Computed values

FeCo3Ni4 (space group R3m) | r²SCAN | ΔEf: 0.01 eV/atom
A15 Ti3Ir | rSCAN (remark: doubtful: it includes the strain energy of another functional's geometry) | ΔEf: -0.61 eV/atom
Lu2ZrO5 (space group Cmcm) | HSE | ΔEf: -3.66 eV/atom
ordered HfS1.5Te0.5 (space group Pm) | rVV10 | ΔEf: -1.45 eV/atom
NiGeO3 (space group R-3) | r²SCAN | ΔEf: -1.57 eV/atom
Rb2CaZn2SeS3 (space group Cm) | r²SCAN | ΔEf: -1.46 eV/atom
Pd2Au8Ag (space group C2/m) | r²SCAN | ΔEf: -0.09 eV/atom
Ag4Zn5Al (space group P4/mmm) | HSE (remark: doubtful: it includes the strain energy of another functional's geometry) | ΔEf: -0.01 eV/atom
CaZr4Zn5 (space group P4/mmm) | HSE (remark: doubtful: it includes the strain energy of another functional's geometry) | ΔEf: -0.25 eV/atom
BaGa4Al3 (space group P4/mmm) | PBEsol+D3(BJ) | ΔEf: -0.22 eV/atom
Sr4IrAu (space group P4/mmm) | GGA-PBEsol | ΔEf: -0.31 eV/atom
La3Rh2InGa2 (space group Amm2) | r²SCAN | ΔEf: -0.72 eV/atom
Au2Cu (space group I4/mmm) | AM05 (remark: doubtful: it includes the strain energy of another functional's geometry) | ΔEf: -0.03 eV/atom
GaInSe3 (space group Cmc2_1) | r2SCAN+D3(BJ) | ΔEf: -0.69 eV/atom
Hf3Ti4N7 (space group I4mm) | r²SCAN | ΔEf: -1.89 eV/atom
InGa5Te3Se3 (space group Cm) | optB88-vdW (remark: doubtful: it includes the strain energy of another functional's geometry) | ΔEf: -0.45 eV/atom
Y3RuGa3Ge2 (space group P-62m) | DFT-LDA (remark: doubtful: it includes the strain energy of another functional's geometry) | ΔEf: -0.79 eV/atom
MgPt4NiPd3 (space group Fmm2) | MACE-MPA-0 (machine-learned potential) | ΔEf: -0.24 eV/atom
Ti2CrAg (space group P4/mmm) | DFT-LDA (remark: doubtful: it includes the strain energy of another functional's geometry) | ΔEf: -0.04 eV/atom
HfTiNbSn (space group P4mm) | PET-OMat-S (machine-learned potential) | ΔEf: -0.26 eV/atom
La2Sb (space group Pnma) | GGA-PBEsol (remark: doubtful: it relaxed to a cell whose proportions differ from the given one's by over 8%) | ΔEf: -0.87 eV/atom [measured: La2Sb (I4/mmm): formation enthalpy = -293.8 kJ/mol (300 K, direct-reaction isoperibol calorimetry)]
RhPt3Zn4 (space group P4/mmm) | GGA-PBEsol | ΔEf: -0.53 eV/atom
Ag2Cu7 (space group Immm) | r2SCAN+SOC (remark: doubtful: it includes the strain energy of another functional's geometry) | ΔEf: 0.06 eV/atom
Ge5Si2C9 (space group Pm) | optB88-vdW (remark: doubtful: it includes the strain energy of another functional's geometry) | ΔEf: 0.75 eV/atom